Calculated properties

ordered ZnTe0.75S0.25 [P-43m, #215] (-0.8% (001) biaxial strain) was studied in PBEsol, where its calculated E_g equals 1.0 eV.
Na4SnO4 [P-1] (-2% uniaxial strain along [001]) was studied in PBE, where its calculated E_g equals 2.1 eV.
TiSe2 [P-3m1, #164] (same cell size and shape as SnSe2) was studied in PBEsol, where its calculated E_g equals 0.0 eV. Experimentally, unstrained TiSe2 (1T, normal state (1x1x1), P-3m1) has a band gap of 0.08 eV (300 K, ARPES).
cubic WO3 (ε_[110] = -3%, uniaxial) was studied in GW (G0W0@PBE), where its calculated E_g equals 1.0 eV. In experiments on unstrained WO3 (P21/c), the band gap is 2.6 eV.
Ni7Ru [Fm-3m, #225] was studied in AM05, where its calculated E_g equals 0.0 eV.
Al7CCl12 [R-3, #148] (pressure: 8 GPa) was studied in PBE, where its calculated E_g equals 0.0 eV.
Si5C3Ge2 [I-4m2, #119] ((001) biaxial strain, ε_∥ = +1.6%, ε_⊥ = 0) was studied in PBE+SOC, where its calculated E_g equals 0.0 eV.
GePtS2Se2 [P3m1, #156] was studied in r2SCAN, where its calculated E_g equals 0.0 eV.
HfCl4 [P2/c, #13] was studied in r²SCANh, where its calculated E_g equals 5.1 eV.
GaAl2N3 [Pm, #6] (ε_[010] = -0.5%, uniaxial) was studied in HSE06@PBE, where its calculated E_g equals 4.3 eV. Measurements on GaAl2N3 (alloy, P63mc) find a band gap of 4.87 eV (film, optical transmittance and reflectance).
Within PBE, ordered AlP0.5As0.5 [R3m, #160] is found to have a calculated E_g of 1.4 eV.
Mo2TiS6 [C2/m] (on the lattice of Hf2TiS6) was studied in LDA, where its calculated E_g equals 0.0 eV.
dolomite-type MgCdC2O6 [R-3, #148] (strained +5.4% in shear between [1-100] and [0001]) was studied in HSE06@PBE, where its calculated E_g equals 5.3 eV.
Within GW (G0W0@PBE), 2H delafossite CuAlO2 (-3.6% (0001) biaxial strain) is found to have a calculated E_g of 2.9 eV.
Within HSE06@PBE, NiAs-type MgSe [P6_3/mmc, #194] is found to have a calculated E_g of 3.4 eV. Measurements on MgSe (zincblende, F-43m) find a band gap of 4.0 eV.
An isolated sheet of HfSn3Se6S2 (in-plane ε_xx = ε_yy = +1.5%) was studied in optB86b-vdW, where its calculated E_g equals 0.3 eV.
ordered Al0.25Ga0.75Sb [P3m1, #156] was studied in PBE+D3(BJ), where its calculated E_g equals 0.0 eV.
LaSnAlTiO6 [F-43m, #216] was studied in r2SCAN, where its calculated E_g equals 2.2 eV.
NbMoS2Se2 [R3m, #160] was studied in PBE+D3(BJ), where its calculated E_g equals 0.0 eV.
Ba2HgZnO4 [P4/mmm, #123] was studied in PBE+D3(BJ), where its calculated E_g equals 0.0 eV.
Within HSE03, TiNbO4 [P2_1, #4] (same cell size and shape as YNbO4) is found to have a calculated E_g of 0.0 eV.
Within r²SCAN+rVV10, Ni2CuIn [F-43m, #216] is found to have a calculated E_g of 0.0 eV.
AgBeAs [P6_3/mmc, #194] was studied in PBE, where its calculated E_g equals 0.0 eV.
Y3TaO7 [C2221] (+3.38% shear strain between [010] and [001]) was studied in GLLB-SC, where its calculated E_g equals 5.9 eV.